DFT results

Calculations on Sc2In2S (R-3m, no. 166) with HSE06 yield a mean atomic volume of 22.5 Å^3/atom. Calculations on half-Heusler HfPdSn with MACE-MPA-0+D3(BJ) (machine-learned potential) yield a mean atomic volume of 20.9 Å^3/atom. When it is measured, the volume is 20.83 Å³/atom (diffraction). With MACE-MPA-0 (machine-learned potential), we obtain for moganite (SiO2) (C2/c) (+0.5% biaxial strain in the (010) plane) a mean atomic volume of 13.9 Å^3/atom. Experimentally, unstrained SiO2 (C2/c) has a volume of 12.67 Å³/atom (298 K, diffraction). Calculations on ScGaAl2N4 (Pm, no. 6) (pressure: 16 GPa) with PET-MAD-S 1.6 (machine-learned potential) yield a mean atomic volume of 10.7 Å^3/atom. Calculations on Sc2AsPS8 (P1, no. 1) with rVV10 yield a mean atomic volume of 22.7 Å^3/atom. With LDA, we obtain for MgYPt2Si2 (P-3m1, no. 164) a mean atomic volume of 16.7 Å^3/atom. With TM, we obtain for RbCdIrBr4Cl2 (C2, no. 5) a mean atomic volume of 32.1 Å^3/atom. Calculations on ordered Cd0.5Zn0.5Se (R3m, no. 160) with HSE06 yield a mean atomic volume of 26.0 Å^3/atom. Calculations on Ti3IrGa5 (P-62m, no. 189) with PET-OMat-S (machine-learned potential) yield a mean atomic volume of 16.1 Å^3/atom. With r2SCAN, we obtain for Ba3Zn2P4 (C2/m, no. 12) a mean atomic volume of 25.9 Å^3/atom. Calculations on InGaAlSb3 (Pmm2, no. 25) with PET-OMat-S (machine-learned potential) yield a mean atomic volume of 32.2 Å^3/atom. Calculations on ordered Hg0.5Zn0.5Se (R3m, no. 160) with MACE-MPA-0 (machine-learned potential) yield a mean atomic volume of 27.2 Å^3/atom. Calculations on Ba (Cmcm, no. 63) with r2SCAN+D3(BJ)-ATM yield a mean atomic volume of 62.7 Å^3/atom. As measured, Ba (Im-3m) has a volume of 63.44 Å³/atom (300 K, diffraction). With SCAN+rVV10, we obtain for MgS2O6 (R3, no. 146) a mean atomic volume of 13.4 Å^3/atom. Calculations on CuGaSe2 (P3m1, no. 156) with r2SCAN yield a mean atomic volume of 22.1 Å^3/atom. In experiments on CuGaSe2 (I-42d), the volume is 21.76 Å³/atom (293 K, diffraction). Calculations on NiBi2 (C2/m, no. 12) (pressure: 1.5 GPa) with PET-OMAD-S (machine-learned potential) yield a mean atomic volume of 22.4 Å^3/atom. With PBEsol, we obtain for Cd6SSe2Te3 (P3m1, no. 156) a mean atomic volume of 30.5 Å^3/atom. Calculations on CdZn6S7 (R3m) with PET-OMAD-S (machine-learned potential) yield a mean atomic volume of 19.9 Å^3/atom. With LDA, we obtain for Sr2AuP (R-3m, no. 166) a mean atomic volume of 28.9 Å^3/atom. Calculations on Mg2Zn3Se3TeS (Cm, no. 8) with r2SCAN yield a mean atomic volume of 24.5 Å^3/atom. Calculations on ordered PbSi0.25Ge0.75 (R3m, no. 160) with r2SCAN yield a mean atomic volume of 30.2 Å^3/atom. Calculations on InO (I4/mmm, no. 139) (+1% (001) biaxial strain) with LDA yield a mean atomic volume of 17.8 Å^3/atom. Calculations on VMoPt4 (Pmmm, no. 47) with PET-MAD-S 1.6 (machine-learned potential) yield a mean atomic volume of 14.8 Å^3/atom. Calculations on BaZrO3 (I4/mcm, no. 140) with SevenNet-l3i5 (machine-learned potential) yield a mean atomic volume of 15.4 Å^3/atom. Measurements on BaZrO3 (Pm-3m) find a volume of 14.73 Å³/atom (diffraction). With rev-vdW-DF2, we obtain for TaPdAl (I4mm, no. 107) a mean atomic volume of 15.6 Å^3/atom. Calculations on BaSrAgBi (F-43m, no. 216) with r2SCAN yield a mean atomic volume of 34.9 Å^3/atom. With PET-OMat-S (machine-learned potential), we obtain for KRbLaSbSe4 (P2/m, no. 10) a mean atomic volume of 32.6 Å^3/atom. With HSEsol, we obtain for ScRhNiCd (F-43m, no. 216) a mean atomic volume of 15.2 Å^3/atom. With LDA, we obtain for ZnHg3Se4 (P-43m) a mean atomic volume of 26.2 Å^3/atom. With r2SCAN+D4, we obtain for Na2CuBi (Cmcm) a mean atomic volume of 25.2 Å^3/atom. Calculations on Rb2TiBr2Cl4 (I4/mmm, no. 139) with r2SCAN+D3(BJ) yield a mean atomic volume of 28.4 Å^3/atom. With PET-OMAD-S (machine-learned potential), we obtain for MgCd7SSe7 (P3m1) a mean atomic volume of 27.5 Å^3/atom.